First-principles data

| Crystal | Space group | Case | Method | Remark | Result | measured |
|---|---|---|---|---|---|---|
| ZnO | P42/mnm | at 6 GPa | DFT-LDA | without LO-TO splitting | maximum zone-center phonon frequency (no LO-TO splitting) 638 1/cm | ZnO (P63mc): highest zone-centre phonon = 552 cm⁻¹ (the silent B1 mode, at 10 K, by inelastic neutron scattering, on a single crystal) |
| Al4Sr | I4/mmm, #139 | uniaxial [001] strain of +3%, laterally clamped | revPBE+D3(BJ) | doubtful | mean density of states in a window of roughly ±0.2 eV centred on EF 0.253 states/eV per atom | - |
| hcp Cu | P6_3/mmc, #194 | +2% equibiaxial strain in (11-20) | MEAM (force field) | - | volume per atom 12.1 Å³ per atom | unstrained Cu (Fm-3m): volume = 11.81 Å³/atom (diffraction) |
| Rb4PtPdF12 | R-3m | -1.6% biaxial strain in the (0001) plane | DFT (PBE) | - | volume per atom 18.8 Å³ per atom | - |
| Si3GeSn2 | F222 | - | DFT (PBE) | - | mean density of states in a window of roughly ±0.2 eV centred on EF 0.425 states/eV per atom | - |
| Pd3Li2TeO8 | R-3m, #166 | - | SevenNet-l3i5 (machine-learned potential) | - | lowest Γ-point phonon frequency excluding acoustic modes (imaginary reported as negative) -226.2 1/cm | - |
| KMgSb | P4/nmm | - | DFT-LDA | doubtful | static dielectric constant ε0 12.2 | - |
| Cu5Ir | R-3m, #166 | at a pressure of 1.5 GPa | WC | - | mean density of states in a window of roughly ±0.2 eV centred on EF 0.625 states/eV per atom | - |